First-principles data

Q: What does LDA give for BaAuP in P6̄m2 (ε_[0001] = +0.5%, uniaxial)?
A: The volume per atom is 24 Å^3/atom.

Q: What does r²SCAN+D3(BJ) give for NbW2S5Te in Cm (-1% biaxial strain in the (010) plane)?
A: The volume per atom is 19 Å^3/atom.

Q: What does GGA-PBEsol give for Cr₂CuN in Pmmn?
A: The volume per atom is 10 Å^3/atom.

Task: estimate the HSE06 result for TiPt2Al in Fm-3m.
Answer: volume per atom 15 Å^3/atom

In experiments on C24H28N2O4 (C2/c) at ambient pressure, the volume is 9.47 Å³/atom (173 K, diffraction).
Q: What does r²SCAN+D3(BJ) give for C₂₄H₂₈N₂O₄ in C2/c (at 3 gigapascals)?
A: The volume per atom is 8 Å^3/atom.

Task: estimate the r²SCAN result for KHgPS4 in I-4.
Answer: volume per atom 30 Å^3/atom

Measurements on unstrained ZrSiO4 (I41/a) find a volume of 10.09 Å³/atom (diffraction).
Q: What does HSE06 give for reidite (ZrSiO₄) ((110) biaxial strain, ε = +1.5%)?
A: The volume per atom is 10 Å^3/atom.

Task: estimate the MACE-MPA-0 (machine-learned potential) result for Pb₂SnHg₂Te₅ in R3m.
Answer: volume per atom 32 Å^3/atom

Q: What does HSE06 give for Mg2HgZnSe3S in Cm (at 3 GPa)?
A: The volume per atom is 24 Å^3/atom.

Q: What does EAM (force field) give for CoAg in R3̄m ((0001) biaxial strain, ε = -0.8%)?
A: The volume per atom is 14 Å^3/atom.

Task: estimate the GGA-PBEsol result for Nb5Fe in C2/m.
Answer: volume per atom 16 Å^3/atom

Q: What does GGA-PBEsol give for Ni₃GaVSe₈ in R3m?
A: The volume per atom is 19 Å^3/atom.

Q: What does r²SCAN+rVV10 give for Sn₂ZrS₃Te₃ in P3m1 (ε_[112̄0] = +1.6%, uniaxial)?
A: The volume per atom is 28 Å^3/atom.

Task: estimate the GGA-PBEsol result for In₂AlP₃ in Imm2.
Answer: volume per atom 24 Å^3/atom

Q: What does GFN1-xTB (tight binding) give for AgCu8 in P-31m (+1% uniaxial strain along [1-100])?
A: The volume per atom is 15 Å^3/atom.

Q: What does OFR2 give for Ni₄HfSi₃ in Cmm2?
A: The volume per atom is 13 Å^3/atom.

Q: What does GGA-PBEsol give for Cd₄SnSTe₄ in R3̄m?
A: The volume per atom is 26 Å^3/atom.

Task: estimate the rVV10 result for C₁₂H₈AgN₅Se₃ in C2.
Answer: volume per atom 13 Å^3/atom

Experimentally, unstrained SiSe2 (Ibam) has a volume of 28.28 Å³/atom (diffraction).
Q: What does rev-vdW-DF2 give for SiSe2 in Ibam (-0.75% uniaxial strain along [100]) (remark: doubtful: it relaxed to a cell whose proportions differ from the given one's by over 8%)?
A: The volume per atom is 28 Å^3/atom.

Task: estimate the optB88-vdW result for CuInCl₄ in C2/m.
Answer: volume per atom 24 Å^3/atom

Q: What does GGA-PBEsol give for GaBPAs in R3m ((0001) biaxial strain, ε = -1.2%)?
A: The volume per atom is 16 Å^3/atom.

Q: What does r²SCAN give for Ag₃InAl₂Se₆ in I4̄ (at 2 gigapascals)?
A: The volume per atom is 25 Å^3/atom.

Task: estimate the GGA-PBEsol result for Ni₅LiP in P4/mmm (ε_[110] = +4.5%, uniaxial).
Answer: volume per atom 11 Å^3/atom

Task: estimate the SevenNet-0 (machine-learned potential) result for WTaSi₄C₆ in P3m1.
Answer: volume per atom 11 Å^3/atom

Q: What does r²SCAN give for Zr₃NiGe₂Si₂ in Pmm2 (at 15 gigapascals)?
A: The volume per atom is 16 Å^3/atom.

Task: estimate the r²SCAN result for Mg₃AuAg₂ in P4/mmm.
Answer: volume per atom 18 Å^3/atom

Task: estimate the HSE06+D3 result for B₂S₂O₉ in C2.
Answer: volume per atom 11 Å^3/atom

Q: What does LDA give for Cs₂InCrI₆ in Fm3̄m (remark: not the ground state)?
A: The volume per atom is 38 Å^3/atom.

Task: estimate the BEEF-vdW result for Nb3CrAl2C2 in P3m1.
Answer: volume per atom 14 Å^3/atom

Q: What does PET-OMat-S (machine-learned potential) give for Cr2TiW2N5 in P3m1 (+2% biaxial strain in the (0001) plane)?
A: The volume per atom is 10 Å^3/atom.

Q: What does TM give for MgAu₂In in Fm3̄m?
A: The volume per atom is 18 Å^3/atom.

Task: estimate the OFR2 result for Ba₂CuH₆ in I4/mmm.
Answer: volume per atom 13 Å^3/atom